Compound & Symmetry & System & Functional & Remark & Result & lab value \\
\hline
trigonal Te & P3_121, trigonal & at 3 GPa & PBE+rVV10L & without LO-TO splitting & ω_max(Γ) 127 1/cm & Te (crystalline tellurium (helical chains), P3121) at ambient pressure: highest zone-centre phonon 144 cm⁻¹ (Raman spectroscopy) \\
Pb2SbNbTe6 & P-3m1 & on the lattice of Ba2SbNbTe6 & PBEsol & - & average distance from each atom to its closest neighbor 2.899 Å; mean Pb-site bond distance (CN = 12) 3.819 Å & - \\
BN & Fmm2 & +2.4% uniaxial strain along [100] & rev-vdW-DF2 & - & calculated energy band gap 3.40 eV & unstrained BN (phase not stated): band gap 6.0 eV \\
GeLi2O3 & Cmc2_1, orthorhombic & +0.5% biaxial strain in the (010) plane & PBE & - & calculated energy band gap 3.60 eV & unstrained GeLi2O3 (Cmc21): optical gap 6.0 eV \\
VTa2NbS8 & Pmmm & -2% biaxial strain in the (001) plane & PBEsol & - & unit cell dimension a 3.219 Å; lattice parameter b 8.173 Å; cell length c 8.444 Å; density 5.698 g cm⁻³; average distance from each atom to its closest neighbor 2.356 Å; shortest bond length from S to its first coordination sphere 2.291 Å & - \\
Ir2Ti3W3 & Pmm2, orthorhombic & -2.4% biaxial strain in the (001) plane & r2SCAN & - & DOS within ~0.2 eV of EF 0.563 states/eV per atom; strain energy Es 33.75 meV per atom; average in-plane stress (tensile positive) -14.94 GPa & - \\
Ba2LiO6Os & Fm-3m, cubic & +0.75% biaxial strain in the (111) plane & PET-OMat-S (machine-learned potential) & - & strain energy Es 0.779 meV per atom; average in-plane stress (tensile positive) 1.227 GPa & - \\
FeInO3 & R32 & - & MACE-MPA-0 (machine-learned potential) & not the ground state & mean atomic volume 11.9 Å³ per atom & FeInO3 (P63/mmc): volume 11.67 Å³/atom (296 K, diffraction) \\
Hf3Nb2O10 & I4/mmm, tetragonal & - & r2SCAN & - & density 9.305 g cm⁻³; average distance from each atom to its closest neighbor 2.166 Å; unit cell dimension a 3.552 Å; cell length c 24.93 Å; mean Nb-site bond distance (CN = 8) 2.161 Å & - \\
Fe2MnNi5Pd4 & P4mm, tetragonal & -2.4% biaxial strain in the (110) plane & PBEsol & - & mean atomic volume 11.9 Å³ per atom & - \\
Pb2SSe & - & sheet & PBE & doubtful & IP 4.32 eV & - \\
Cu2S3Sn & Cc, monoclinic & -3% biaxial strain in the (001) plane & PET-MAD-S 1.6 (machine-learned potential) & - & strain energy Es 15.67 meV per atom; average in-plane stress (tensile positive) -4.240 GPa & - \\
Na2LiSc3S6 & P2/m & at 5 GPa & PBE & - & longest Li–neighbour distance in the first coordination sphere 2.543 Å; ΔV/V -6.081 % & - \\
ordered Ta0.5Nb0.5 & Pm-3m, cubic & - & MACE-MPA-0 (machine-learned potential) & - & mean atomic volume 18.3 Å³ per atom & - \\
GeSSe & - & sheet, -1% biaxial strain in its plane & MACE-MPA-0 (machine-learned potential) & - & strain energy Es 2.252 meV per atom; average in-plane stress σ2D (+ tensile, − compressive) -1.049 N/m & - \\
HgTe & P3_221, trigonal & -0.5% biaxial strain in the (0001) plane & PBE & - & lowest zone-center optical phonon frequency (negative if imaginary) 16.77 1/cm & - \\
18H-CSi & P3m1, trigonal & +2% biaxial strain in the (11-20) plane & Tersoff (force field) & - & strain energy Es 13.88 meV per atom; average in-plane stress (tensile positive) 10.63 GPa & - \\
CNZr2 & P4/mmm, tetragonal & -1.5% uniaxial strain along [001] & PBE & - & DOS within ~0.2 eV of EF 0.247 states/eV per atom; average Fermi velocity 8.080 10⁵ m/s; strain energy Es 4.260 meV per atom; σ_uniaxial (tensile > 0) -7.496 GPa & - \\
Ta2WAl9 & Fmmm & - & PBEsol & - & DOS within ~0.4 eV of EF 0.291 states/eV per atom & - \\
AlNa3P2 & C2/c, monoclinic & -4.5% biaxial strain in the (001) plane & PET-OMat-S+D3(BJ) (machine-learned potential) & - & mean atomic volume 19.9 Å³ per atom & unstrained AlNa3P2 (Ibam): volume 22.63 Å³/atom (diffraction) \\
Mg2CdZnTe4 & P3m1 & - & PBEsol & - & B0 40 GPa & - \\
Sr2ZrHfO6 & P4/mmm & at 8 GPa & revPBE & - & calculated energy band gap 3.54 eV & - \\
Fe3Si & Fm-3m & - & PBEsol & - & total magnetic moment per atom 1.23 μB/atom & saturation moment per atom 1.27 μB (D0_3, 6.5 K, bulk, prepared at 800 C) \\
dhcp Co & - & - & PBEsol & - & total magnetic moment per atom 1.59 μB/atom & Co (close-packed cubic, Fm-3m): saturation moment per atom 1.7 μB \\
As & Pm-3m & - & PBE+rVV10L & - & DOS within ~0.2 eV of EF 0.435 states/eV per atom; average Fermi velocity 15.84 10⁵ m/s; shear modulus (VRH average) 39.08 GPa; modulus of elasticity (Hill average) 101.4 GPa; c11 189.1 GPa; c12 30.94 GPa & As (R-3m): Young's modulus 75.8 GPa \\
FeIn2 & Fmmm, orthorhombic & - & PBE & - & density 8.004 g cm⁻³; average distance from each atom to its closest neighbor 2.755 Å; unit cell dimension a 5.373 Å; lattice parameter b 9.350 Å; cell length c 9.432 Å; mean In-site bond distance (CN = 15) 3.243 Å & - \\
Sc2GaN3 & P-3m1 & +1% biaxial strain in the (0001) plane & PBE & - & ε(0) 56.4 & - \\
GaBNP & P3m1 & at 5 GPa & PBEsol & without LO-TO splitting & ω_max(Γ) 927 1/cm & - \\
N2SSeZr & I-4m2, tetragonal & - & PBE & - & mean atomic volume 16.4 Å³ per atom & - \\
Be & P6_3/mmc, hexagonal & - & PBEsol & without LO-TO splitting & ω_max(Γ) 699 1/cm & - \\
ordered In0.125Ga0.875Se & P3m1, trigonal & -4.5% biaxial strain in the (0001) plane & MACE-MPA-0+D3(BJ) (machine-learned potential) & - & strain energy Es 38.38 meV per atom; average in-plane stress (tensile positive) -6.053 GPa & - \\
LiTiWO5 & Amm2 & - & CHGNet 0.3.0 (machine-learned potential) & - & shear modulus (VRH average) 27.27 GPa; modulus of elasticity (Hill average) 73.54 GPa; VRH Poisson's ratio 0.348; longitudinal sound velocity vl (polycrystalline) 4.632 km/s; shear sound speed (polycrystalline) 2.235 km/s; elastic-constant Debye temperature TD 325.6 K & - \\